First-principles data

AgGaBr4 (space group C2/m, No. 12), nanosheet, 1 ML by HSE06@PBE -> electron affinity χ 4.4 eV
FeB-type TiSi (space group Pnma), (001) surface, 9.9 Å film by DFT-LDA -> WF 4.0 eV
ZnAg3 (space group P63/mmc, No. 194) by r²SCAN -> density 9.799 g/cc, average nearest-neighbor distance ⟨d_NN⟩ 2.831 angstrom, lattice parameter a 5.722 angstrom, unit cell dimension c 4.649 angstrom, mean separation ⟨d⟩ between zinc and its 12 closest neighbors 2.851 angstrom, mean separation ⟨d⟩ between silver and its 12 closest neighbors 2.858 angstrom
rutile-type SiO2, (1 1 0) surface plane, film 6.0 angstroms in thickness by RPBE -> electron affinity χ 4.0 eV; vs measured: SiO2 (amorphous): electron affinity = 0.9 eV (298 K)
WO3 (space group Cmmm), neutral W vacancy, under +0.75% of biaxial strain in the (110) plane, 32-atom cell, W-rich by GGA-PBEsol (remark: doubtful) -> E_form 17.9 eV
Ge2SeS, sheet by HSEsol -> computed electronic band gap 1.9 eV
Ta2O5 (space group Cmmm, No. 65), (0 1 0) surface plane, film 19.5 angstroms in thickness by GGA-PBE -> IP 5.6 eV
lautite (CuAsS), (0 1 0) surface plane, film 3.8 angstroms in thickness by GGA-PBEsol -> electron affinity χ 5.0 eV
Na4SbVAs4 (space group I222, No. 23), (0 1 0) surface plane, film 7.0 angstroms in thickness by GGA-PBE -> average nearest-neighbor distance ⟨d_NN⟩ 2.635 angstrom, vertical distance between the film's topmost and bottommost nuclei 7.627 angstrom, minimum atomic pair distance r_min 2.286 angstrom
SnO2 (space group P3221, No. 154), (0001) surface plane, film 10.4 angstroms in thickness by HSE06@PBE -> IP 8.7 eV; vs measured: SnO2 (P42/mnm): ionisation energy = 7.9 eV
MgZnTe2 (space group Pmn21), (100) surface, 8.9 Å film by HSE -> computed smallest direct gap 3.106 eV
ordered Sc0.5In0.5N (space group P4/mmm, No. 123), (1 1 0) surface plane, film 11.4 angstroms in thickness by HSE -> computed smallest direct gap 1.634 eV
KSn4P3O12 (space group R3c, No. 161) by r²SCAN (remark: doubtful: the result may have an error that comes from the set-up or the analysis) -> m_e* 1.31 m₀
Ga2AlAsSb2 (space group Imm2, No. 44), (1 0 0) surface plane, film 6.4 angstroms in thickness by r²SCAN -> IP 4.9 eV
C14 Laves phase HfCr2 by GGA-PBEsol -> density of states within about 0.4 eV of the Fermi energy 0.837 states/eV per atom
ReMoW2S8, neutral S antisite on the W site (S(W)) in a sheet, supercell of 36 atoms by r2SCAN+SOC -> WF 4.4 eV
NbCu (space group P63/mmc, No. 194), (10-10) surface plane, film 13.8 angstroms in thickness by GGA-PBEsol -> E_surf 1.3 J/m^2
Ba3CdFe2O6 (space group C2/m, No. 12) by vdW-DF-cx -> E_form -2.1 eV per atom
rutile VO2, (1 0 0) surface plane, film 9.1 angstroms in thickness by GGA-PBEsol -> E_surf 0.7 J/m^2
Mg4Se3Te (space group Cm), (010) surface, 10.8 Å film by GGA-PBEsol -> average nearest-neighbor distance ⟨d_NN⟩ 2.558 angstrom, vertical distance between the film's topmost and bottommost nuclei 9.456 angstrom, minimum atomic pair distance r_min 2.484 angstrom
Co3NiSi8 (space group I4/mmm, No. 139), neutral native Co interstitial (Co(i)), supercell of 24 atoms by r²SCAN -> density of states within about 0.4 eV of the Fermi energy 0.215 states/eV per atom
SnGePI (space group Pmn21, No. 31), nanosheet, 2 monolayers by DFT-LDA (remark: doubtful: the k-points may have missed a band edge, or a crossing of bands) -> IP 5.5 eV
Mo3SSe5 (space group Cm), sheet, 3 layers by PBE+D3(BJ) (remark: doubtful) -> IP 4.5 eV
Ti4MoAl3 (space group Cm, No. 8), Nb atom occupying a Ti lattice site (Nb(Ti)) (next to 6 Al and 8 Ti), doped with 12.5% niobium, biaxially strained by -3% in the ordered crystal's own (100) plane by GGA-PBEsol -> density of states within about 0.4 eV of the Fermi energy 0.888 states/eV per atom
ThCr2Si2-type LaCo2P2, (1 0 1) surface plane, film 3.5 angstroms in thickness by GGA-PBEsol -> density of states within about 0.2 eV of the Fermi energy 0.917 states/eV per atom, spin polarization ratio near the Fermi energy -41.57 %, maximum atom-resolved spin moment 0.320 Bohr magnetons
ordered Sr0.5Ca0.5TiO3 (space group I-42m, No. 121) by PBE0 -> computed smallest direct gap 4.377 eV
ordered GeS0.5Te0.5 (space group Cm, No. 8), (0 1 0) surface plane, film 6.0 angstroms in thickness by HSE03 -> electron affinity χ 4.1 eV
Sb2S3 (space group P-3m1, No. 164) by PBE+D3(BJ) -> volume per atom 24 Å³ per atom; vs measured: Sb2S3 (Pnma): volume = 24.16 Å³/atom (diffraction)
BaSrTiNbO6 (space group Pmmm, No. 47) by GGA-PBE -> computed electronic band gap 0.0 eV
ordered KCl0.5Br0.5 (space group R-3m, No. 166) by HSE -> computed electronic band gap 6.1 eV
Li2AgCd (space group F-43m) by SevenNet-0 (machine-learned potential) -> lowest optical phonon frequency at Γ (imaginary shown as negative) 96.21 cm^-1
Mg3SeTe2 (space group C2/m) by GGA-PBEsol -> volume per atom 24 Å³ per atom